Simulation summary

| compound | symmetry | lab value | functional | result |
|---|---|---|---|---|
| Rb₂AlBO₄ | F-43m | - | HSE06 | computed electronic band gap 6.5 eV |
| Rb2Be2O3 | C2/c | - | HSE06 | computed electronic band gap 4.6 eV |
| CsPt₃TlPb₃ | R-3m | - | r2SCAN | formation energy per atom -0.2 eV atom⁻¹ |
| Cs₂MnCl₆ | Fm-3m | - | r²SCAN+rVV10 | formation energy per atom -1.9 eV atom⁻¹ |
| Cs2Sn2O3 | Pm-3m | Cs2Sn2O3 (orthorhombic, Pnma): density 4.84 g/cm³ | r²SCAN+rVV10 | volumetric mass density 5.11 g/cm^3; E_hull (compound itself excluded from the hull) 29 meV/atom; atomization energy per atom 4.03 eV atom⁻¹ |
| LiSi₂P₅ | C2/m | - | r²SCAN+rVV10 | volume per atom 20 Å3/atom |
| B19 VPt | Pmma | VPt (P4/mmm): volume 14.08 Å³/atom (diffraction) | r2SCAN | volume per atom 14 Å3/atom |
| AlB2-type ZrB₂ | P6/mmm | - | linear response in PBEsol | electron-phonon interaction constant λ 0.11 |